{"compound": "PtCu3", "space_group": "Pm-3m", "method": "PET-OMat-S (machine-learned potential)", "G_VRH [GPa]": 62.56, "Young's modulus (Voigt–Reuss–Hill average) [GPa]": 167.6, "elastic constant C11 [GPa]": 220.2, "elastic constant C12 [GPa]": 150.9, "elastic constant C44 [GPa]": 92.93}
{"compound": "cubic BaSi₂", "system": "Sb_Si defect, 1 in 16", "method": "GGA-PBE", "lattice parameter along the a axis [angstrom]": 6.840, "average nearest-neighbor distance at the 3-coordinate dopant site [angstrom]": 2.751, "ΔV_atom/V_atom [%]": 3.131}
{"compound": "CdMgO₆SiSn", "space_group": "R3, rhombohedral", "system": "Cu_Mg defect, 1 in 4", "method": "GGA-PBEsol", "lattice parameter along the a axis [angstrom]": 5.129, "c lattice constant [angstrom]": 14.03, "average nearest-neighbor distance at the 6-coordinate dopant site [angstrom]": 2.161, "ΔV_atom/V_atom [%]": 0.229}
{"compound": "GeN₄Si₂", "space_group": "I-42d, tetragonal", "system": "neutral Ge_Si defect, 28-atom cell", "method": "HSE", "theoretical widest gap in the density of states around E_F [eV]": 4.490, "theoretical energy gap between occupied and unoccupied states [eV]": 4.490}
{"compound": "HfTa2C3", "space_group": "P-3m1", "system": "neutral Hf vacancy, 24-atom cell", "method": "GGA-PBE", "DOS within ~0.4 eV of E_F [states/eV per atom]": 0.260}
{"compound": "pyrite-type PdSe₂", "system": "(111) surface plane, 3.6 Å film", "method": "r²SCAN", "remark": "doubtful: it includes the strain energy of another functional's geometry", "surface energy [J/m2]": 0.68}
{"compound": "AsGa₃P₂", "space_group": "P1, triclinic", "system": "neutral Va_P defect (site 1 of 4), 24-atom cell, from the pure elements", "method": "PET-OMat-S+D3(BJ) (machine-learned potential)", "formation enthalpy [eV]": 2.92}
{"compound": "orthorhombic GeNi", "space_group": "Pnma, orthorhombic", "system": "(010) surface plane, 3.5 Å film", "method": "r²SCAN", "surface energy [J/m2]": 1.33}
{"compound": "TiNbRu4Al2", "space_group": "R-3m", "system": "Zn substituting for Al, 12.5% Zn", "method": "DFT-LDA", "remark": "doubtful", "DOS within ~0.4 eV of E_F [states/eV per atom]": 0.516}
{"compound": "Al₂As₃Ga", "space_group": "Imm2, orthorhombic", "system": "(100) surface plane, 6.0 Å film", "method": "GGA-PBEsol", "ionization energy [eV]": 5.27}
{"compound": "MgZn3O4", "space_group": "R3m", "system": "(11-20) surface, 4.8 Å film", "method": "HSEsol", "ionization energy [eV]": 6.88}
{"compound": "hexagonal FeSe", "system": "(10-10) surface plane, 13.3 Å film", "method": "GGA-PBE", "mean nearest-neighbour distance [angstrom]": 2.456, "film thickness measured between the outermost atomic centers [angstrom]": 12.34, "shortest interatomic distance d_min [angstrom]": 2.274}
{"compound": "WMo4", "space_group": "I4/m", "system": "(110) surface, 14.8 Å film", "method": "DFT-LDA", "work function φ [eV]": 4.16}
{"compound": "In3PAsSb", "space_group": "Cm", "method": "MACE-MPA-0 (machine-learned potential)", "formation energy per atom [eV/atom]": -0.19}
{"compound": "trigonal Se", "space_group": "P3221", "experimental value": "a = 4.364, c = 4.959 Å (trigonal A8, 298 K)", "method": "PBE+D3(BJ)", "lattice parameter along the a axis [angstrom]": 4.127, "c lattice constant [angstrom]": 5.119}
{"compound": "rocksalt HgS", "space_group": "Fm-3m, cubic", "experimental value": "HgS (F-43m): volume = 25.05 Å³/atom (diffraction)", "method": "PET-OMat-S (machine-learned potential)", "mean atomic volume [Å^3/atom]": 21.7}
{"compound": "Bi₄Se₃Te₃", "space_group": "Cm, monoclinic", "system": "neutral Va_Te defect (site 1 of 3), 30-atom cell, from the pure elements", "method": "rVV10", "formation enthalpy [eV]": 1.56}
{"compound": "Ag₃In", "system": "(111)-cut slab, about 10 Å thick, with Sn for the outermost In", "method": "GGA-PBEsol", "mean nearest-neighbour distance [angstrom]": 2.899, "height difference Δz between the highest and lowest atoms [angstrom]": 7.636, "substituent–host nearest-neighbor distance in the film [angstrom]": 2.936}
{"compound": "CGe₃Si₄", "space_group": "P-43m, cubic", "method": "PET-OMAD-S (machine-learned potential)", "bulk modulus B [GPa]": 99}
{"compound": "Al₃Cu₂Ni", "space_group": "P-3m1, trigonal", "system": "(10-10) surface plane, 7.1 Å film", "method": "GGA-PBEsol", "work function φ [eV]": 4.37}
{"compound": "InN₅Sc₄", "space_group": "R-3m, rhombohedral", "method": "GGA-PBEsol", "elastic constant C13 [GPa]": 101.4, "elastic constant C33 [GPa]": 406.4, "elastic constant C44 [GPa]": 121.0}
{"compound": "AlIn₆", "space_group": "C2/m, monoclinic", "system": "(100) surface plane, 17.5 Å film", "method": "r²SCAN", "surface energy [J/m2]": 0.37}
{"compound": "CNTi₄", "space_group": "Cmmm, orthorhombic", "system": "(100) surface plane, 7.1 Å film", "method": "GGA-PBE", "mean nearest-neighbour distance [angstrom]": 2.066, "film thickness measured between the outermost atomic centers [angstrom]": 6.024, "shortest interatomic distance d_min [angstrom]": 2.017}
{"compound": "Mo₂Si₆W", "space_group": "C222, orthorhombic", "system": "(001) surface plane, 19.8 Å film", "method": "GGA-PBEsol", "mean nearest-neighbour distance [angstrom]": 2.517, "film thickness measured between the outermost atomic centers [angstrom]": 17.61, "shortest interatomic distance d_min [angstrom]": 2.427}
{"compound": "InGa2AlP4", "space_group": "C2", "method": "revPBE+D3(BJ)", "remark": "doubtful: it includes the strain energy of another functional's geometry", "mixing energy relative to In₃AlP₄ and Ga₃AlP₄ in the I-42m structure [meV atom⁻¹]": 10.44}
{"compound": "PbSe₂SnTe", "space_group": "R3m, rhombohedral", "system": "neutral Pb_Sn defect, 35-atom cell, from the pure elements", "method": "r²SCAN", "remark": "doubtful: it includes the strain energy of another functional's geometry", "formation enthalpy [eV]": 0.06}
{"compound": "rutile GeO₂", "space_group": "P4₂/mnm, tetragonal", "experimental value": "formation enthalpy = -580.1 kJ/mol, or -2.004 eV/atom (298.15 K)", "method": "GGA-PBEsol", "formation energy per atom [eV/atom]": -1.75}
{"compound": "CdI2-type HfSe₂", "system": "nanosheet, 1 layer", "method": "PBE+D3(BJ)", "ionization energy [eV]": 5.48}
{"compound": "β-AlLi", "system": "(110) surface plane, 20.2 Å film", "experimental value": "bulk AlLi (NaTl type, Fd-3m): band gap = 0 eV (metallic, no gap)", "method": "GGA-PBE", "theoretical band-gap energy [eV]": 0.00}
{"compound": "sinoite (N₂OSi₂)", "system": "(110) surface plane, 18.8 Å film", "method": "GGA-PBE", "ionization energy [eV]": 6.94}
{"compound": "As₂BaNi₂", "space_group": "C2/m, monoclinic", "system": "(001) surface plane, 4.0 Å film", "method": "GGA-PBE", "DOS within ~0.2 eV of E_F [states/eV per atom]": 0.588}
{"compound": "C54 Si₂Ti", "space_group": "Fddd, orthorhombic", "system": "(001) surface plane, 10.7 Å film", "method": "r²SCAN", "DOS within ~0.2 eV of E_F [states/eV per atom]": 0.557}